Computed values

compound; space group; method; remark; volume [Å³ per atom]; measured
Ru3NiCu3; Fmm2, no. 42; SevenNet-0 (machine-learned potential); -; 12.9; -
RbI3; Pnma; HSE06; -; 47.7; -
NbAuAl; I4mm, no. 107; PBEsol; -; 16.3; -
MnCo4Al3; R-3m, no. 166; PBEsol; -; 11.2; -
YScVAsO8; I-4m2, no. 119; r²SCAN; -; 12.5; -
Ni2AuAgSn4; C2/m, no. 12; BEEF-vdW; -; 20.9; -
Ca2PtSi; P21/m, no. 11; PBEsol; -; 23.8; -
TiMn2Ga5; I4/mmm, no. 139; PBEsol; -; 13.9; -
Ag2TaNbO6; P4/mmm; SevenNet-l3i5 (machine-learned potential); -; 12.9; -
TaNb2Si4Ge2; P1, no. 1; r²SCAN; -; 15.0; -
Ti2CrCN2; Immm, no. 71; r²SCAN; -; 9.5; -
W6P5N; P-62m; mBEEF; -; 13.5; -
Be2Si2As3P; Pm, no. 6; HSE06; -; 18.3; -
CsMnBr3; P63/mmc, no. 194; HSE06; not the ground state; 34.6; volume 32.76 Å³/atom (diffraction)
BaGe3TeSe3; Cm, no. 8; PBEsol; -; 26.6; -
Mn2CoAl2B2; Cmmm, no. 65; PET-OMat-S (machine-learned potential); -; 9.8; -
wolframite-type MgMoO4; P2/c; r2SCAN+D3(BJ)-ATM; -; 10.8; MgMoO4 (C2/m): volume 13.23 Å³/atom (293 K, diffraction)
Mo5RhAl2; P-4m2, no. 115; r²SCAN; -; 15.0; -
Ca4Ag2InGa; R-3m, no. 166; PBEsol; -; 24.8; -
Al2SiTe; I-42d, no. 122; SevenNet-0 (machine-learned potential); -; 27.4; -
PbSnSTe; C2/m, no. 12; PET-OMat-S (machine-learned potential); -; 29.9; -
Hf2TaS3Te3; Cm, no. 8; r2SCAN+D3(BJ); -; 25.9; -
SrPb3Ge2Se8; C2, no. 5; r²SCAN; -; 28.9; -
In8Bi3P5; C2; PET-OMat-S (machine-learned potential); -; 32.9; -